Calculated properties

When CsVO3 (space group Pbcm) is calculated with PBE+U (remark: it relaxed far from the starting structure), the heat of formation is -2.46 eV/atom. In experiments on PbF2 (Fm-3m), the shear modulus is 22.7 GPa (β), the Young's modulus is 60.6 GPa (β), the Poisson's ratio is 0.33 (β), the C11 is 88.8 GPa (cubic, single crystal, 300 K) and the C12 is 47.2 GPa (cubic, single crystal, 300 K). We ran HSEsol on PbF2 (lead(II) fluoride) (space group Fm-3m) and found that its rigidity modulus μ of the isotropic aggregate is 26.1 GPa, its aggregate Young's modulus is 70.6 GPa, its ν (polycrystalline) is 0.352, its elastic stiffness constant C11 is 118 GPa, its elastic stiffness constant C12 is 60.6 GPa and its elastic stiffness constant C13 is 60.6 GPa. When Pd(IO3)2 (space group Pbca) is calculated with r2SCAN+D3, the heat of formation is -0.32 eV/atom. When MnCo2Ge (Fm-3m) is measured, the formation enthalpy is -127 kJ/mol (give or take 0.031, at 298 K, by direct synthesis calorimetry). When L21 MnCo2Ge is calculated with B3LYP, the heat of formation is -0.10 eV/atom.